Simulation summary

[PET-OMat-S (machine-learned potential)] Ru5Ir3Ag2 (Cmmm, #65): B0 = 234 GPa
[PET-OMAD-S (machine-learned potential)] LaIn3 (Pm-3m, #221): formation energy from the elements = -0.47 eV atom⁻¹ [experiment: formation enthalpy = -49.94 kcal/mol (AuCu3 type, 298 K, DTA)]
[PBE] ordered Cd0.5Zn0.5Te (R3m, #160): V/N = 33.0 A^3/atom
[PBE] Sm2Cr3Ge5 (C2/c, #15) (remark: 4f levels left out): computed lowest unoccupied minus highest occupied band energy on the Brillouin-zone sampling grid (can exceed the band gap, 0 if smaller than 0.1 eV) = 0.00 eV
[PBE] ordered Sn0.5Ge0.5N (Ima2, #46), -3% (010) biaxial strain: electron band mass = 0.27 m_0
[r2SCAN] KLaTi2O6 (I-42m, #121): computed band gap Eg = 2.35 eV
[PW91] AgGaSeTe (Cc), +1.2% biaxial strain in the (001) plane (remark: doubtful: the gap is so narrow that the bands may be inverted): electron band mass = 0.04 m_0
[bond-order (force field)] wurtzite GaAs (P63mc, #186), -0.75% uniaxial strain parallel to [0001] (remark: without LO-TO splitting): highest phonon wavenumber at q = 0 (without LO–TO splitting) = 310 cm^-1 [experiment: GaAs (P63mc): highest zone-centre phonon = 267 cm⁻¹ (nanostructure, Raman scattering at room temperature)]
[PBE] MoN (I4/mmm, #139): computed band gap Eg = 0.00 eV [experiment: MoN (P63mc): band gap = 0 eV (a metal, no gap)]
[GFN1-xTB (tight binding)] NbWMoS6, atomically thin sheet: near-Fermi-level density of states (DOS, window half-width ≈ 0.2 eV) = 0.634 states/eV per atom
[r2SCAN] BaNi2P2O8 (R-3), +1% biaxial strain in the (10-10) plane: magnetic moment per atom = 0.00 Bohr magnetons per atom
[MEAM (force field)] Mn2Fe5Ni (Amm2, #38): B0 = 160 GPa